We ran HSE06 on Rb4K8SbAsBi2 [Imm2] and found that its E_form is -0.38 eV atom⁻¹.

We ran HSE06 on Zr substituting for Ag (5-fold site) in Ag6SiSO8 [I41/amd] (1 in 12) (remark: doubtful) and found that its calculated largest spacing between adjacent energy levels near the Fermi level is 0.750 eV.

In experiments on Cu3SbSe4 (I-42m), the volume is 22.59 Å³/atom (diffraction). We ran PET-OMat-S (machine-learned potential) on orthorhombic Cu3SbSe4 [Pmm2] and found that its V/N is 23.4 Å^3/atom.

When a (010)-oriented monoclinic Rb2HOBr surface [P2_1/m] (6.6 Å thick layer) is calculated with r2SCAN, the surface formation energy is 0.26 J/m2.

When tetragonal Zr2Ni2Ag [P4/mbm] is calculated with EAM (force field), the lowest q = 0 optical phonon frequency ν_opt (minus sign if imaginary) is 77.04 cm-1.

When La2AuSi2 [C2/m] is calculated with WC, the V/N is 23.7 Å^3/atom.

When a (001) film of IrNiO4 (about 10 Å thick (on the ordered crystal's own axes)) is calculated with MS1, the density of states within about 0.2 eV of the Fermi energy is 0.487 states/eV per atom, the spin polarisation of the electronic states near the Fermi level is 16.86 % and the largest single-site spin moment (m_max) is 1.058 Bohr magnetons.

We ran v2-sregTM on a Cd-on-Cu substitution (Cd_{Cu}) in rhombohedral CuInGe2O6 [R3] (1 of 4 replaced) and found that its density of states within about 0.4 eV of the Fermi energy is 0.072 states/eV per atom.

When tetragonal Ag3CuAl3 [I4mm] is calculated with MACE-MPA-0 (machine-learned potential) (remark: doubtful: it relaxed to a cell whose proportions differ from the given one's by over 8%), the V/N is 15.8 Å^3/atom.

We ran rev-vdW-DF2 on Ba2AgIn7 [P-4m2] and found that its density of states within about 0.4 eV of the Fermi energy is 0.384 states/eV per atom.

When As substituting for S (site 1 of 3) in La3MnGaS7 [P63] (1 in 14) is calculated with r²SCAN+rVV10 (remark: not the ground state), the net μ_spin per cell is 9 Bohr magnetons and the largest single-site spin moment (m_max) is 4.266 Bohr magnetons.

We ran PBEsol on a (100)-oriented monoclinic Sc2Cr2CSi2 surface [C2/m] (12.7 Å thick layer) and found that its density of states within about 0.2 eV of the Fermi energy is 0.596 states/eV per atom and its spin polarisation of the electronic states near the Fermi level is 13.80 %.

When monoclinic ordered W0.5Mo0.5S0.5Se1.5 [P2/m] is calculated with rVV10, the calculated band gap is 0.74 eV.

We ran r²SCAN+SOC on an Al-on-Sn substitution (Al_{Sn}) (next to 2 Ag, 6 Cu and 4 Ni) in monoclinic Ni4AgCu4Sn3 [Cm] (1 of 9 replaced) (remark: doubtful: it includes the strain energy of another functional's geometry) and found that its substitution energy is -0.96 eV.

When a (010)-oriented orthorhombic ordered Ge2.5Si1.5C surface [Imm2] (5.4 Å thick layer) is calculated with HISS, the density of states within about 0.2 eV of the Fermi energy is 0.177 states/eV per atom.

We ran HSE06 on an Ag-on-Pd substitution (Ag_{Pd}) in B2 PdCu (1 of 16 replaced) and found that its density of states within about 0.4 eV of the Fermi energy is 0.236 states/eV per atom.